Calculated properties

Calculations on magnesium silicon nitride (MgSiN2) (R3m) with PET-OMat-S+D3(BJ) (machine-learned potential) yield an incompressibility of 158 GPa. When MgSiN2 (Pna21) is measured, the bulk modulus is 184 GPa (powder). With r2SCAN, we obtain for the (110) surface of zinc-blende CdS (F-43m) (18.7 Å film) a conduction band minimum below the vacuum level of 4.52 eV. Experimentally, CdS (P63mc) has an electron affinity of 4.5 eV. With PBE, we obtain for C4CoSc3(0 1 0) surface (Immm) (6.4 Å thick film) (remark: doubtful: it includes the strain energy of another functional's geometry) a γ_surf of 2.25 J m⁻². With PBE, we obtain for HgK4P2 (R-3m) a unit-cell parameter a of 5.700 Å and a c of 27.29 Å. Measurements on it find a = 5.671 Å (single crystal, single-crystal X-ray diffraction). Calculations on Ag5Co4Sn3 (P3m1) with PBEsol yield a total magnetic moment per atom of 0.35 μB/atom. With WC, we obtain for ordered W0.5Mo0.5Si2(1 1 0) surface (Cmme) (5.9 Å thick film) a work function φ of 4.90 eV. Calculations on an oxygen-for-arsenic substitution (O_As) (next to 2 Al, 2 Ga and 2 Sc) in Al2As4GaSc (I4/mmm) (1 out of 16) with LDA (remark: doubtful: it includes the strain energy of another functional's geometry) yield a ΔE_sub of -3.67 eV. With HSE06@PBE, we obtain for Ca2IN(11-20) surface (R-3m) (5.6 Å thick film) a theoretical band gap of 1.54 eV. Calculations on the (11-20) surface of Al3PAs2 (P3m1) (6.0 Å film) with HSEsol yield a theoretical band gap of 0.96 eV. Calculations on a 2D sheet of Bi2GeTe4 (with +3% equibiaxial strain applied in the sheet plane) with PBE yield a unit-cell parameter a of 4.467 Å and a thickness between the outermost atoms of 11.02 Å. With PBEsol, we obtain for B11 AgZr a heat of formation of -0.15 eV per atom. With HSE03, we obtain for ordered GeS0.5Te0.5(0 1 0) surface (Cm) (4.0 Å thick film) a theoretical minimum direct band gap of 1.704 eV. With rSCAN, we obtain for GaIn3N6Sc2 (Cm) (remark: doubtful: it includes the strain energy of another functional's geometry) a heat of formation of -0.75 eV per atom. Calculations on the (010) surface of ScAlN2 (Pmmn) (8.7 Å film) with LDA (remark: doubtful: it includes the strain energy of another functional's geometry) yield a γ_surf of 1.35 J m⁻². Calculations on Ge2Si4W3 (C2/m) with PBE yield a heat of formation of -0.19 eV per atom. With r2SCAN, we obtain for LaY (P3m1) a volume of 35.2 Å³/atom.